DFT results

Q: What does SevenNet-l3i5 (machine-learned potential) give for HfTi<sub>3</sub>O<sub>8</sub> (space group Imm2)?
A: The energy per atom referenced to the Cmmm atomic arrangement is -0.996 meV atom⁻¹.

Q: What does rev-vdW-DF2 give for Ga3Al3N4Sb2 (space group P3m1) (at 8 GPa)?
A: The relative volume change is -8.925 %.

Task: estimate the rev-vdW-DF2 result for In<sub>3</sub>GaAl<sub>2</sub>N<sub>6</sub> (space group Cm) (ε<sub>biax</sub> = +1.2% in the (001) plane).
Answer: calculated smallest valence-to-conduction band gap at the same k-point 0.904 eV

Task: estimate the PBEsol result for vacancy-ordered double perovskite Rb<sub>2</sub>SnBr<sub>6</sub> (space group Fm-3m).
Answer: electron band mass 0.30 m0

Q: What does PBE+D3(BJ) give for GeSiC2 (space group P-6m2) (-0.5% uniaxial strain along [0001])?
A: The electron band mass is 0.39 m0.

Q: What does PBEsol give for Sb2GaAs3 (space group I-4m2)?
A: The calculated band-gap energy is 0.00 eV.

Task: estimate the PBEsol result for K<sub>2</sub>TeI<sub>6</sub> (space group Fm-3m).
Answer: electron band mass 0.22 m0

Q: What does PBE give for Al<sub>4</sub>As<sub>3</sub>Sb (space group Pmm2) (-2.4% (100) biaxial strain, out-of-plane dimension fixed)?
A: The lowest ω<sub>opt</sub>(Γ) (< 0 if imaginary) is 63.15 1/cm.

Task: estimate the PET-OMat-S (machine-learned potential) result for GaVS<sub>2</sub>Se<sub>2</sub> (space group Pm) (remark: doubtful: it includes the strain energy of another functional's geometry).
Answer: enthalpy of formation -0.48 eV per atom

Task: estimate the MACE-MPA-0 (machine-learned potential) result for Mn<sub>2</sub>SeTe (space group R3m) (remark: not the ground state).
Answer: C44 11.33 GPa, VRH Poisson's ratio 0.336, longitudinal wave velocity of the polycrystalline aggregate 3.572 km s⁻¹, transverse sound velocity v<sub>t</sub> of the polycrystalline aggregate 1.778 km s⁻¹ and Debye temperature from elastic constants 192.2 K

Task: estimate the rVV10 result for Be<sub>2</sub>Pd<sub>3</sub> (space group Fmmm) (remark: doubtful: the average over energy may be far from the value at the Fermi level itself, and can even change the other way).
Answer: near-Fermi-level density of states (DOS, window half-width ≈ 0.4 eV) 0.285 states/eV per atom

Task: estimate the r²SCAN result for BAl2N3 (space group Immm) (remark: doubtful).
Answer: electron band mass 0.78 m0

Measurements on unstrained La2O3 (P-3m1) find a highest zone-centre phonon of 408 cm⁻¹ (single crystal, Raman spectroscopy).
Q: What does PBE give for A-type La<sub>2</sub>O<sub>3</sub> (ε<sub>biax</sub> = -0.8% in the (0001) plane) (remark: without LO-TO splitting)?
A: The highest-frequency Γ mode without LO–TO splitting is 436 1/cm.

Task: estimate the PBEsol result for LaBe (space group Pm-3m).
Answer: near-Fermi-level density of states (DOS, window half-width ≈ 0.2 eV) 0.841 states/eV per atom and mean magnitude of the group velocity on the Fermi surface 4.860 10⁵ m/s

Q: What does PBEsol give for orthorhombic FeSe<sub>2</sub> (+2.4% axial strain in the [010] direction) (remark: doubtful)?
A: The elastic strain energy is 8.383 meV atom⁻¹ and the stress along the uniaxial loading direction (positive for tension) is 6.986 GPa.

Q: What does PBE give for Cs<sub>2</sub>NbPAs (space group Immm)?
A: The volume is 38.1 Å3/atom.

Q: What does PBE+U give for GdFe<sub>9</sub>Ge<sub>2</sub> (space group I4<sub>1</sub>/amd)?
A: The volume is 13.5 Å3/atom.

Q: What does PBEsol+D3(BJ) give for PbSi<sub>5</sub>N<sub>8</sub> (space group R-3m)?
A: The harmonic mean of the directional hole effective masses is 0.934 m0.

Task: estimate the r2SCAN+SOC result for tetragonal Ruddlesden-Popper Sr<sub>3</sub>Hf<sub>2</sub>O<sub>7</sub>.
Answer: electron band mass 0.52 m0

Q: What does PBE give for κ-Fe<sub>3</sub>AlC?
A: The magnetic moment is 0.60 Bohr magnetons per atom.

Task: estimate the PBE result for TmNi2As2 (space group P3221).
Answer: enthalpy of formation -0.58 eV per atom

Task: estimate the PBEsol result for Cs<sub>2</sub>NaFeF<sub>6</sub> (space group Fm-3m).
Answer: enthalpy of formation -2.62 eV per atom

Task: estimate the PBEsol result for Mg<sub>2</sub>SnTiO<sub>6</sub> (space group P4/mmm).
Answer: calculated band-gap energy 1.06 eV

Task: estimate the PBEsol result for a sheet of W2Mo2S5Se3 (+1.2% uniaxial strain in its plane, at right angles to a shortest lattice vector).
Answer: harmonic mean of the directional hole effective masses 0.521 m0, elastic strain energy 1.595 meV atom⁻¹ and in-plane uniaxial stress (+ tensile, − compressive) 1.526 N/m

Q: What does HSE06 give for MnSiO<sub>3</sub> (space group R-3) (at the lattice parameters of MnGeO<sub>3</sub>)?
A: The calculated band-gap energy is 4.56 eV.

Q: What does SevenNet-l3i5 (machine-learned potential) give for Cu<sub>2</sub>AlGaS<sub>4</sub> (space group I-4)?
A: The volume is 18.9 Å3/atom.

Q: What does PBEsol give for a 2D sheet of HfSnSe<sub>2</sub>Te<sub>2</sub> (under an in-plane biaxial strain of +0.5%)?
A: The near-Fermi-level density of states (DOS, window half-width ≈ 0.2 eV) is 0.253 states/eV per atom, the elastic strain energy is 0.418 meV atom⁻¹ and the average in-plane stress σ<sub>2D</sub> (+ tensile, − compressive) is 0.337 N/m.

Task: estimate the r2SCAN+rVV10 result for Ta3VSe10 (space group Cm) (remark: doubtful: it includes the strain energy of another functional's geometry).
Answer: enthalpy of formation -0.39 eV per atom

Q: What does PBE give for TiVGe<sub>2</sub> (space group Pmm2)?
A: The volume is 15.4 Å3/atom.

Q: What does SevenNet-0 (machine-learned potential) give for Ti<sub>3</sub>Co<sub>3</sub>Ge<sub>2</sub>Si (space group P-6)?
A: The C44 is 65.52 GPa, the VRH Poisson's ratio is 0.368, the longitudinal wave velocity of the polycrystalline aggregate is 5.919 km s⁻¹, the transverse sound velocity v<sub>t</sub> of the polycrystalline aggregate is 2.701 km s⁻¹ and the Debye temperature from elastic constants is 380.2 K.

Task: estimate the PBE0 result for TaVMoO<sub>8</sub> (space group P1) (P1 ordered phase, 100% dissimilar pairs) (remark: doubtful: it includes the strain energy of another functional's geometry).
Answer: energy per atom referenced to the Cm atomic arrangement 1.428 meV atom⁻¹

Task: estimate the PBEsol result for Lu<sub>3</sub>GaN<sub>4</sub> (space group Pm-3m).
Answer: bulk modulus B 190 GPa